DFT results

## Cu5Ti (space group F-43m)
PBEsol results
polycrystalline Poisson's ratio ν (Hill average): 0.311
v_L (polycrystal): 5.569 km s⁻¹
speed of sound (shear waves, polycrystal): 2.915 km s⁻¹
elastic-constant Debye temperature T_D: 420.1 K

## Fe3MnTe4 (space group P-43m)
MACE-MPA-0 (machine-learned potential) results
remark: not the ground state
polycrystalline Poisson's ratio ν (Hill average): 0.047
v_L (polycrystal): 2.216 km s⁻¹
speed of sound (shear waves, polycrystal): 1.528 km s⁻¹
elastic-constant Debye temperature T_D: 170.2 K

## Mn3ReSi4Sr4 (space group I-42m)
PBEsol results
polycrystalline Poisson's ratio ν (Hill average): 0.182
v_L (polycrystal): 3.531 km s⁻¹
speed of sound (shear waves, polycrystal): 2.200 km s⁻¹
elastic-constant Debye temperature T_D: 253.2 K

## Au3TaS4 (space group P-43m)
PET-OMat-S (machine-learned potential) results
polycrystalline Poisson's ratio ν (Hill average): 0.240
v_L (polycrystal): 3.135 km s⁻¹
speed of sound (shear waves, polycrystal): 1.835 km s⁻¹
elastic-constant Debye temperature T_D: 200.9 K

## Fe3PtNi4 (space group Cmmm)
PBEsol results
polycrystalline Poisson's ratio ν (Hill average): 0.310
v_L (polycrystal): 5.699 km s⁻¹
speed of sound (shear waves, polycrystal): 2.987 km s⁻¹
elastic-constant Debye temperature T_D: 441.9 K

## rock-salt SSr (space group Fm-3m)
r²SCAN results
polycrystalline Poisson's ratio ν (Hill average): 0.226
v_L (polycrystal): 5.249 km s⁻¹
speed of sound (shear waves, polycrystal): 3.123 km s⁻¹
elastic-constant Debye temperature T_D: 340.7 K

## CoNbSi (space group F-43m)
PBEsol results
polycrystalline Poisson's ratio ν (Hill average): 0.269
v_L (polycrystal): 7.240 km s⁻¹
speed of sound (shear waves, polycrystal): 4.069 km s⁻¹
elastic-constant Debye temperature T_D: 553.9 K

## Ag2STe3 (space group Cc)
PBEsol results
remark: doubtful
polycrystalline Poisson's ratio ν (Hill average): 0.343
v_L (polycrystal): 3.283 km s⁻¹

## Cr3Fe5Mn3Si5 (space group R3m)
PBEsol results
remark: doubtful
polycrystalline Poisson's ratio ν (Hill average): 0.306
v_L (polycrystal): 7.133 km s⁻¹
speed of sound (shear waves, polycrystal): 3.771 km s⁻¹
elastic-constant Debye temperature T_D: 567.9 K

## CoFe2Ni (space group Pmmm)
PBEsol results
polycrystalline Poisson's ratio ν (Hill average): 0.322
v_L (polycrystal): 5.721 km s⁻¹
speed of sound (shear waves, polycrystal): 2.932 km s⁻¹
elastic-constant Debye temperature T_D: 442.9 K

## BiIrO6Sr2 (space group P-1)
r²SCAN results
remark: not the ground state; doubtful
polycrystalline Poisson's ratio ν (Hill average): 0.376
v_L (polycrystal): 4.823 km s⁻¹
speed of sound (shear waves, polycrystal): 2.153 km s⁻¹
elastic-constant Debye temperature T_D: 297.7 K

## Ag3KS4Zr (space group P-43m)
MACE-MPA-0+D3(BJ) (machine-learned potential) results
polycrystalline Poisson's ratio ν (Hill average): 0.439
v_L (polycrystal): 3.305 km s⁻¹
speed of sound (shear waves, polycrystal): 1.094 km s⁻¹
elastic-constant Debye temperature T_D: 124.2 K

## Nb2O5 (space group C2/m)
AM05 results
polycrystalline Poisson's ratio ν (Hill average): 0.332
v_L (polycrystal): 5.374 km s⁻¹
speed of sound (shear waves, polycrystal): 2.697 km s⁻¹
elastic-constant Debye temperature T_D: 347.4 K
expt.: Nb2O5 (P2/m): Poisson's ratio = 0.32 (polycrystal, 295 K, sonic resonance)

## Np2OS (space group P4/mmm)
PBEsol results
polycrystalline Poisson's ratio ν (Hill average): 0.254
v_L (polycrystal): 4.319 km s⁻¹
speed of sound (shear waves, polycrystal): 2.479 km s⁻¹
elastic-constant Debye temperature T_D: 319.5 K

## NaAg3ZrSe4 (space group P-43m)
PBEsol results
polycrystalline Poisson's ratio ν (Hill average): 0.370
v_L (polycrystal): 3.099 km s⁻¹
speed of sound (shear waves, polycrystal): 1.407 km s⁻¹
elastic-constant Debye temperature T_D: 157.8 K

## B6MnV (space group Cm)
r²SCAN results
polycrystalline Poisson's ratio ν (Hill average): 0.176
v_L (polycrystal): 10.68 km s⁻¹
speed of sound (shear waves, polycrystal): 6.694 km s⁻¹
elastic-constant Debye temperature T_D: 1120 K

## Co3Se4V (space group P-43m)
PBEsol results
polycrystalline Poisson's ratio ν (Hill average): 0.353

## YAl (space group Pm-3m)
vdW-DF-cx results
polycrystalline Poisson's ratio ν (Hill average): 0.262

## FeTi3 (space group Pm-3n)
EAM (force field) results
polycrystalline Poisson's ratio ν (Hill average): 0.348
v_L (polycrystal): 5.938 km s⁻¹
speed of sound (shear waves, polycrystal): 2.865 km s⁻¹
elastic-constant Debye temperature T_D: 378.2 K

## FePd4Zr (space group F-43m)
PET-OMat-S (machine-learned potential) results
polycrystalline Poisson's ratio ν (Hill average): 0.345
v_L (polycrystal): 4.747 km s⁻¹
speed of sound (shear waves, polycrystal): 2.308 km s⁻¹
elastic-constant Debye temperature T_D: 302.3 K

## TiIr2 (space group Fd-3m)
MACE-MPA-0 (machine-learned potential) results
polycrystalline Poisson's ratio ν (Hill average): 0.332
v_L (polycrystal): 4.764 km s⁻¹
speed of sound (shear waves, polycrystal): 2.389 km s⁻¹
elastic-constant Debye temperature T_D: 316.7 K

## FeMn3Ni5Pd (space group Pmm2)
PBEsol results
polycrystalline Poisson's ratio ν (Hill average): 0.316
v_L (polycrystal): 5.266 km s⁻¹
speed of sound (shear waves, polycrystal): 2.732 km s⁻¹
elastic-constant Debye temperature T_D: 401.7 K

## CoCu3 (space group C2/m)
PBEsol results
polycrystalline Poisson's ratio ν (Hill average): 0.328
v_L (polycrystal): 5.436 km s⁻¹
speed of sound (shear waves, polycrystal): 2.749 km s⁻¹
elastic-constant Debye temperature T_D: 411.7 K

## LaCo2SiN (space group Cmcm)
PBEsol results
polycrystalline Poisson's ratio ν (Hill average): 0.290
v_L (polycrystal): 6.194 km s⁻¹
speed of sound (shear waves, polycrystal): 3.371 km s⁻¹
elastic-constant Debye temperature T_D: 469.7 K